OFR2 predicts that ordered YHf0.5Ti0.5Zn6 (P-6m2) (remark: doubtful: it includes the strain energy of another functional's geometry) has a formation energy per atom of -0.23 eV/atom. PBE0-1/3 gives C3H6O (P21/c) (external pressure of 1.5 GPa) a calculated minimum direct band gap of 6.943 eV. HSE06 predicts that BaCu2SiSe4 (I222) (-0.8% uniaxial strain along [100]) has a maximum first-shell Ba–neighbour separation r_max of 3.402 Å and a mean transverse strain ε_trans of 0.280 %. SOGGA11 gives Nb7Pt (I4/mmm) (remark: doubtful: it includes the strain energy of another functional's geometry) a formation energy per atom of -0.22 eV/atom. r2SCAN gives PbCd3SeTe3 (R3m) a formation energy per atom of -0.53 eV/atom. LAK predicts that Lu2BiO2 (I4/mmm) has an electronic density of states near the Fermi level (within about 0.2 eV) of 0.106 states/eV per atom. LDA gives CsGeS3 (P-1) (remark: doubtful: it includes the strain energy of another functional's geometry) a formation energy per atom of -0.87 eV/atom. PBEsol gives NiAu6In2 (C2/m) a calculated band gap of 0.00 eV. MACE-MPA-0 (machine-learned potential) gives Ag4Mg5Al (P4/mmm) an elastic modulus C44 of 41.50 GPa, a ν_VRH of 0.348, a longitudinal wave speed cL in a polycrystal of 3.917 km/s, an isotropic aggregate VS of 1.892 km/s and an elastic Debye temperature θD of 238.6 K. HSE06 gives Pb5MgSe3Te3 (P3m1) (under biaxial strain of -1.5% in the (11-20) plane) a relative change in the (11-20) interplanar spacing of 1.432 %. HSE06 predicts that CoNiAgCu (Pmm2) (-1% [001] uniaxial strain) has a calculated band gap of 0.00 eV. HSE06 predicts that MnTiVO4 (Cm) has a net magnetization of 0.41 μB/atom. In the lab, YbPd3B (Pm-3m) shows a volume of 13.66 Å³/atom (diffraction). HISS gives YbPd3B (Pm-3m) a mean atomic volume of 15.7 Å³/atom. r2SCAN gives gahnite (ZnAl2O4) (-0.5% [110] uniaxial strain) an energy difference ΔE with respect to the unstrained lattice of 0.246 meV/atom and a uniaxial stress (tension positive) of -1.462 GPa. HSE06 predicts that TaCoNiPt (F-43m) has a calculated band gap of 0.00 eV. HSE06 gives CaAgSn2 (P4/nmm) a K0 of 46 GPa. r2SCAN gives ordered Mg0.5Cd0.5B2 (Pmma) an electronic density of states near the Fermi level (within about 0.4 eV) of 0.215 states/eV per atom and a ΔE vs. Pmmm order of 6.091 meV/atom. PBEsol+DMFT gives GdNiGa4Ge2 (R-3m) (remark: 4f levels left out) a calculated band gap of 0.00 eV. WC gives Cd3Zn2Se2Te3 (R3m) a hole eff. mass (directional harmonic avg.) of 0.179 mₑ. PBEsol predicts that GdNiMg4Ge2 (R-3m) (with the lattice vectors of GdNiAl4Ge2) has a net magnetization of 0.88 μB/atom. r2SCAN predicts that HfSiO4 (I41/amd) (-0.5% uniaxial strain along [001]) has an energy difference ΔE with respect to the unstrained lattice of 0.400 meV/atom and a uniaxial stress (tension positive) of -2.109 GPa. rSCAN gives ordered Mg0.5Hg0.5S (P3m1) a calculated minimum direct band gap of 1.240 eV. r2SCAN+D3(BJ) gives C18H10Br2N2 (P21/c) (remark: doubtful) an electron effective mass of 3.85 mₑ. HSE06 gives ordered SrAl0.5Ga0.5SnH (P3m1) (with the lattice vectors of Ba2AlGaSn2H2) a calculated band gap of 0.88 eV. In the lab, ZnS (F-43m) shows a highest zone-centre phonon of 277 cm⁻¹ (Raman scattering at room temperature). PBEsol predicts that 6H-ZnS (remark: without LO-TO splitting) has a maximum zone-center phonon frequency (no LO-TO splitting) of 338 cm-1. r2SCAN gives Nb5CrMn6 (Immm) a mean atomic volume of 13.7 Å³/atom. LDA predicts that Pt2FeNi2Si2 (C2/m) (↑↑ spin arrangement) has a net magnetization of 0.24 μB/atom. r2SCAN+D3(BJ) predicts that C2H4P4 (Cc) (remark: without LO-TO splitting) has a maximum zone-center phonon frequency (no LO-TO splitting) of 3112 cm-1. As measured, Ba2CdWO6 (Fm-3m) has a highest zone-centre phonon of 845 cm⁻¹ (powder, Raman). PBEsol gives double perovskite Ba2CdWO6 (remark: doubtful; without LO-TO splitting) a maximum zone-center phonon frequency (no LO-TO splitting) of 839 cm-1. PBEsol predicts that LiRuS3 (R-3) has a mean atomic volume of 16.5 Å³/atom. LDA predicts that PbSn2ZnS4 (Pmm2) has a formation energy per atom of -0.50 eV/atom. PBEsol predicts that Zr5Ru4Co (P4/mmm) has an electronic density of states near the Fermi level (within about 0.2 eV) of 0.472 states/eV per atom.